First-principles data

According to LDA+U, sodium digermanate (Na2Ge2O5) [No. 12] has a volume of 13 Å³/atom.
At the DFT-r2SCAN level, GaGeO3 [No. 162] shows a volume of 13 Å³/atom.
According to PET-MAD-S 1.6+D3(BJ) (machine-learned potential), antifluorite dipotassium oxide has a volume of 21 Å³/atom. Experimentally, K2O (Fm-3m) has a volume of 22.22 Å³/atom (diffraction).
According to r²SCAN+D3(BJ)-ATM, VNO2F6 [No. 65] (at 2 GPa) has a volume of 11 Å³/atom.
According to rigid-ion Morse (force field), the magnesium zinc oxide Mg3ZnO4 [No. 221] (-1% biaxial strain in the (001) plane) has a volume of 9 Å³/atom.
At the MS-PBEl level, Ga3AlP2Sb2 [No. 156] shows a volume of 25 Å³/atom.
According to SevenNet-0 (machine-learned potential), MgRbCl3 [Pm-3m] has a volume of 26 Å³/atom. As measured, MgRbCl3 (P63/mmc) has a volume of 25.54 Å³/atom (diffraction).
At the TM level, intermetallic TaIn [No. 198] shows a volume of 20 Å³/atom.
At the DFT-PBEsol level, the lanthanum zirconium arsenide LaZrAs [No. 129] shows a volume of 24 Å³/atom.
According to DFT-r2SCAN, HfTi2Rh3Ni2B [No. 38] has a volume of 13 Å³/atom.
According to DFT-PBEsol, the strontium calcium oxide SrCaO2 [No. 123] (at 2 GPa) has a volume of 15 Å³/atom.
At the PET-MAD-S 1.6 (machine-learned potential) level, CsRbPbBrI3 [Imm2] shows a volume of 50 Å³/atom.
According to DFT-PBEsol, the indium gallium nitride In3Ga2N5 [No. 160] has a volume of 14 Å³/atom.
According to optB88-vdW, the tantalum niobium hafnium nitride TaNb2HfN4 [No. 25] has a volume of 11 Å³/atom.
At the SCAN level, Al2PSb [P3m1] (at 4 GPa) shows a volume of 23 Å³/atom.
According to DFT-PBEsol, the yttrium gallium nitride Y3GaN [No. 221] has a volume of 21 Å³/atom.